Calculated properties

| Compound | Symmetry | System | Theory | Result | experiment |
|---|---|---|---|---|---|
| AgAuO | Cmme | - | PBEsol | a 6.356 Å; lattice constant b 7.607 Å; unit-cell edge length c 4.245 Å | - |
| ZrS | Pmmn, #59 | Zr-site Hf, +1% equibiaxial strain parallel to (100), Hf doping level 12.5% | PBE | a 3.548 Å; lattice constant b 3.643 Å; unit-cell edge length c 5.591 Å; ⟨d<sub>NN</sub>⟩ (dopant site, 6-fold coordination) 2.662 Å; relative variation of the volume per atom -0.569 % | - |
| Mo4S3Se2Te3 | Cm | I substituting for Te (site 1 of 3), 16.7% I | PBE+D3(BJ) | a 26.54 Å; lattice constant b 3.310 Å; unit-cell edge length c 5.679 Å; ⟨d<sub>NN</sub>⟩ (dopant site, 3-fold coordination) 2.821 Å; relative variation of the volume per atom 0.134 % | - |
| SiGe | Imm2, #44 | - | PBEsol | a 3.938 Å; lattice constant b 11.78 Å; unit-cell edge length c 5.548 Å; theoretical density 3.900 g/cm^3; average nearest-neighbor distance 2.378 Å; minimum pair distance r<sub>min</sub> (H atoms omitted) 2.350 Å | - |
| Sn<sub>2</sub>CdO<sub>3</sub> | C2/m, #12 | O-site N (next to 1 Cd and 3 Sn), substitution level 1/18 | r2SCAN+D3(BJ) | a 9.883 Å; lattice constant b 5.476 Å; unit-cell edge length c 8.642 Å; ⟨d<sub>NN</sub>⟩ (dopant site, 4-fold coordination) 2.155 Å; relative variation of the volume per atom 1.227 % | - |
| tausonite (TiSrO<sub>3</sub>) | - | - | PBEsol | a 3.896 Å; theoretical density 5.153 g/cm^3; average nearest-neighbor distance 2.109 Å; average nearest-neighbor distance around Sr (CN = 12) 2.755 Å | a = 3.913 Å (powder X-ray diffraction), density 5.11 g/cm³ (theoretical full density) |
| MoTiN<sub>2</sub> | - | (10-10) film, ≈7-Å-thick layer | PBEsol | a 2.832 Å; lattice constant b 5.528 Å; average nearest-neighbor distance 2.067 Å; vertical height h between the lowest and highest atoms 6.116 Å | - |
| Pb2SSe | R-3m | - | PBEsol | a 4.241 Å; unit-cell edge length c 20.77 Å; theoretical density 8.092 g/cm^3; average nearest-neighbor distance 2.979 Å; closest atom–atom distance 2.960 Å | - |
| TaSiC2 | P3m1 | V substituting for Ta (site 2 of 2), 25% V | PBEsol | a 3.175 Å; unit-cell edge length c 10.78 Å; ⟨d<sub>NN</sub>⟩ (dopant site, 4-fold coordination) 1.945 Å; relative variation of the volume per atom -2.979 % | - |
| L10 PtPd | P4/mmm | Pb substituting for Pt, under -0.5% of biaxial strain in the (001) plane, 12.5% Pb | PBEsol | a 2.738 Å; unit-cell edge length c 4.012 Å; ⟨d<sub>NN</sub>⟩ (dopant site, 12-fold coordination) 2.799 Å; relative variation of the volume per atom 2.434 % | - |
| In3GaTe4 | I422 | - | PBEsol | a 8.171 Å; unit-cell edge length c 7.045 Å; theoretical density 6.527 g/cm^3; average nearest-neighbor distance 2.987 Å; average nearest-neighbor distance around In (CN = 4) 3.038 Å | - |
| Li2HfMoO6 | R3 | - | PBE | a 5.204 Å; unit-cell edge length c 13.93 Å | - |
| BN | - | (110) film, about 9 Å thick | PBE | a 2.562 Å; lattice constant b 3.623 Å; average nearest-neighbor distance 1.526 Å; vertical height h between the lowest and highest atoms 7.689 Å | - |
| MoTiP<sub>2</sub> | Imm2, #44 | - | PBE | a 3.207 Å; lattice constant b 3.311 Å; unit-cell edge length c 11.15 Å; theoretical density 5.772 g/cm^3; average nearest-neighbor distance 2.466 Å; closest atom–atom distance 2.449 Å | - |
| NbTaC | C2/m, #12 | ε<sub>biaxial</sub> = +1.5%, strain plane (11-20) | PBE | a 5.505 Å; lattice constant b 3.104 Å; unit-cell edge length c 10.09 Å | - |
| MnRhP4 | P2/m | - | LDA | a 5.023 Å; lattice constant b 2.766 Å; unit-cell edge length c 5.712 Å | - |
| TiRuIr2O8 | Pmmm | - | PBE | a 3.118 Å; lattice constant b 6.447 Å; unit-cell edge length c 6.449 Å | - |
| CdMg<sub>6</sub>O<sub>7</sub> | R-3m, #166 | O-site Cl (site 1 of 4), 14.3% Cl-doped | r2SCAN | a 3.155 Å; unit-cell edge length c 59.39 Å; ⟨d<sub>NN</sub>⟩ (dopant site, 6-fold coordination) 2.816 Å; relative variation of the volume per atom 24.07 % | - |
| Co<sub>2</sub>AgLiO<sub>4</sub> | C2/m, #12 | - | PBEsol | a 10.72 Å; lattice constant b 2.855 Å; unit-cell edge length c 4.970 Å; theoretical density 6.592 g/cm^3; average nearest-neighbor distance 1.995 Å; angle β between the conventional lattice vectors a and c 100.9 ° | - |
| SnCdCu<sub>2</sub>Te<sub>2</sub>S<sub>2</sub> | Fmm2, #42 | Cd-site Ga, 12.5% Ga-doped | PBEsol | a 8.243 Å; lattice constant b 8.313 Å; unit-cell edge length c 11.54 Å; ⟨d<sub>NN</sub>⟩ (dopant site, 4-fold coordination) 2.504 Å; relative variation of the volume per atom -0.280 % | - |
| Ba3TaTi2O9 | P4/mmm | - | PBE | a 4.061 Å; unit-cell edge length c 12.27 Å | - |
| Ga<sub>4</sub>N<sub>3</sub>P | P3m1, #156 | P-site Si, substitution level 1/4 | PBE | a 3.347 Å; unit-cell edge length c 11.36 Å; ⟨d<sub>NN</sub>⟩ (dopant site, 4-fold coordination) 2.323 Å; relative variation of the volume per atom -0.053 % | - |
| CdMgTe<sub>2</sub> | P-4m2, #115 | Mg-site Bi, substitution level 1/8 | PBEsol | a 4.583 Å; unit-cell edge length c 6.590 Å; ⟨d<sub>NN</sub>⟩ (dopant site, 4-fold coordination) 3.057 Å; relative variation of the volume per atom 2.312 % | - |
| GeSi<sub>9</sub> | I-4, #82 | - | r2SCAN | a 8.633 Å; unit-cell edge length c 5.460 Å | - |